How well do first-principles methods describe SrMn(SeO3)2 (P21/c)?

### Volume
| source | value | notes |
|---|---|---|
| expt. | 15.74 Å³/atom | 298 K, diffraction |
| r2SCAN+U | 15.9 Å³/atom | calculated |